DFT results

According to rev-vdW-DF2, the Cd_Sn defect (site 1 of 2) in Sn3FeMn2 [Cmmm] (sublattice concentration 1/18) (remark: doubtful: it includes the strain energy of another functional's geometry) has a ΔE_sub of 1.13 eV.

According to DD-RSH-CAM, the F_O defect (4-fold site) in Zr2Y2O7 [C2/m] (sublattice concentration 1/21) has a computed largest eigenvalue gap in the neighborhood of the Fermi level of 4.764 eV, a computed E_LUMO − E_HOMO of 2.345 eV, a total spin magnetic moment of the cell of 1 μ_B and a largest local magnetic moment (spin contribution) of 0.184 μ_B.

According to DFT (PBEsol), the Sc5GeSe5(1 0 0) surface [C2/m] (film 11.4 angstroms in thickness) has a work function φ of 3.89 eV.

According to DFT-LDA, In2IrLa [Cmcm] (remark: doubtful: it includes the strain energy of another functional's geometry) has a formation energy from the elements of -0.60 eV/atom.

Measurements on Au2V (Cmcm) find a volume of 15.93 Å³/atom (diffraction). According to DFT (PBEsol), Au2V [Cmcm] has an average volume per atom of 16.1 Å^3/atom.

According to hybrid DFT (HSE06), the (11-20) surface of Mo3Ru2Ni [P-6m2] (8.2 Å film) has an electronic density of states near the Fermi level (within about 0.2 eV) of 0.705 states/eV per atom.

At the PET-MAD-S 1.6 (machine-learned potential) level, ordered Na0.5Li0.5Ta0.25Nb0.75Te2 [Cm] shows a GH of 32.18 GPa, a Hill Young's modulus EH of 79.40 GPa, a frequency of the highest optical mode at Γ in the computed cell of 261.9 1/cm, a mixing energy relative to NaLiNb2Te4 and NaLiTa2Te4 in the P-3m1 structure of 0.889 meV atom⁻¹, a Poisson's ratio νH in the Hill approximation of 0.234 and an aggregate compressional wave velocity VP of 3.742 km s⁻¹.

According to DFT-LDA, the V_Bi[0] defect (site 2 of 2) in SnGeBi2Te5 [R3m] (36 atoms per supercell, pure elements as reference) (remark: doubtful: it includes the strain energy of another functional's geometry) has an E_form of 2.00 eV.

At the hybrid DFT (HSE06) level, the Cr_Mn defect in NiMnBaP2 [I-4m2] (sublattice concentration 1/5) shows an electronic density of states near the Fermi level (within about 0.4 eV) of 0.275 states/eV per atom.

At the DFT (PBEsol) level, the V_Pd[0] defect (next to 10 Ni and 2 Pd) in Ni7Pd3 [C2/m] (simulation box of 30 atoms) (remark: doubtful: the k-mesh, or the interpolation on it, may be too coarse) shows a total spin magnetic moment of the cell of 17.05 μ_B.

At the DFT (PBEsol) level, the Ba5O4(1 0 0) surface [I4/m] (film 8.7 angstroms in thickness) shows a surface energy σ of 0.37 J m-2.

According to HSE12, the Ir2B3(10-10) surface [P6_3/mmc] (film 5.4 angstroms in thickness) has an electronic density of states near the Fermi level (within about 0.2 eV) of 0.086 states/eV per atom.